First-principles data

Compound & Symmetry & Functional & Cell volume per atom [A^3/atom] & experiment \\
\hline
tetragonal iron germanide & I-4m2, no. 119 & r2SCAN meta-GGA & 15 & FeGe (P213): volume 12.89 Å³/atom (diffraction) \\
trigonal ordered Ba0.5Ca0.5Mg2P2 & P-3m1, no. 164 & r2SCAN meta-GGA & 23 & - \\
tetragonal potassium magnesium chloride & P4/mbm, no. 127 & r2SCAN meta-GGA & 24 & - \\
orthorhombic Na2ZnS2 (sodium zinc sulfide) & Ibam, no. 72 & GGA-PBEsol & 21 & - \\
double perovskite Sr2CoFeO6 & Fm-3m & r2SCAN meta-GGA & 11 & - \\
CsAlCl4 & Pnma & r2SCAN+rVV10 & 31 & volume 32.35 Å³/atom (diffraction) \\
tetragonal Cu-Mn-Ga compound Cu2MnGa & P4/nmm, no. 129 & r2SCAN+rVV10 & 13 & - \\
rhombohedral TlLaBr6 (thallium lanthanum bromide) & R3, no. 146 & r2SCAN meta-GGA & 38 & - \\
tetragonal Pt4AlSi (platinum aluminum silicide) & P4/nmm, no. 129 & GGA-PBEsol & 16 & - \\
monoclinic Li2NiF5 (lithium nickel fluoride) & C2/m, no. 12 & r2SCAN+U & 10 & - \\
monoclinic CsAgAu2S2 (cesium silver gold sulfide) & C2/m, no. 12 & r2SCAN+rVV10 & 28 & - \\
As8S14 & P-1 & r2SCAN+D4 & 25 & - \\